Y2LiSb4 in P-4m2 | PBEsol | atomic volume 24.7 Å^3/atom
Sr2PtAuN in #123 | SCAN+rVV10 | atomic volume 21.8 Å^3/atom
ordered Zr1.5Ti0.5BiSb in #156 | r²SCAN+SOC | atomic volume 24.9 Å^3/atom
Cd3SeTe2 in #186 | PBEsol | atomic volume 32.1 Å^3/atom
Ti2ZrNi4Sb4 in I-42m | PET-OMat-S (machine-learned potential) | atomic volume 19.2 Å^3/atom
AgHg2BS4 in #31 | PBEsol | atomic volume 20.2 Å^3/atom
Sn2TaS3Te3 in #156 | rVV10 | atomic volume 26.6 Å^3/atom
Ba2MgIn3 in #8, pressure: 2 GPa | r²SCAN | atomic volume 31.2 Å^3/atom
Sn11C in P3m1 | r²SCAN | atomic volume 32.1 Å^3/atom
ScAu4Al in #216 | SevenNet-0 (machine-learned potential) | atomic volume 19.3 Å^3/atom
PdGe2 in #58 | HSE06 | atomic volume 17.5 Å^3/atom
K2Na2HfTe4 in #21 | MS0 | atomic volume 41.9 Å^3/atom
RbAsCl3F in #1 | SevenNet-l3i5 (machine-learned potential) (remark: doubtful: it relaxed to a cell whose proportions differ from the given one's by over 8%) | atomic volume 31.5 Å^3/atom
scandium orthoniobate (ScNbO4) in #88 | r²SCAN | atomic volume 10.9 Å^3/atom
C49-titanium disilicide, -1% (100) biaxial strain | PBEsol | atomic volume 13.7 Å^3/atom; vs lab value: unstrained TiSi2 (Fddd): volume 14.14 Å³/atom (diffraction)
InGa4P2Sb3 in R3m | HSE12 | atomic volume 26.3 Å^3/atom
ordered TiSSe0.5Te0.5 in #156 | r²SCAN+rVV10+SOC | atomic volume 21.8 Å^3/atom
Ru2RhAl3 in #65 | LDA | atomic volume 12.9 Å^3/atom
Mg2RhIn3 in #166 | BEEF-vdW | atomic volume 22.3 Å^3/atom
PbSi3C3Sn in #6 | LDA | atomic volume 15.0 Å^3/atom
Hf2ScN in P63/mmc | PBEsol | atomic volume 17.2 Å^3/atom
Co4Ag in #71 | MACE-MPA-0 (machine-learned potential) | atomic volume 12.5 Å^3/atom
TlInSeCl6 in I-4, -2.4% uniaxial strain along [001] | LDA | atomic volume 23.9 Å^3/atom
CdPb3Sn2S6 in Pm, at 3 GPa | BLYP | atomic volume 26.2 Å^3/atom
PbO2 in I4/m, -1.5% uniaxial strain along [110] | HSE06 | atomic volume 17.3 Å^3/atom; vs lab value: unstrained PbO2 (P42/mnm): volume 13.88 Å³/atom (diffraction)
Hf4AlC2Te in #187 | TM | atomic volume 16.7 Å^3/atom
YPdP in #194, +3% (0001) biaxial strain | HISS | atomic volume 19.3 Å^3/atom
rhombohedral sodium azide, R3m starting geometry | r²SCAN | atomic volume 14.2 Å^3/atom
2H-tungsten(IV) selenide | r²SCAN+rVV10 | atomic volume 20.7 Å^3/atom; vs lab value: volume 20.15 Å³/atom (diffraction)
MgBePH in #156 | PBEsol | atomic volume 11.8 Å^3/atom
TiPdCuIn in #216 | HSE06 | atomic volume 15.7 Å^3/atom
ZrSnSeTe3 in #156 | rVV10 | atomic volume 31.2 Å^3/atom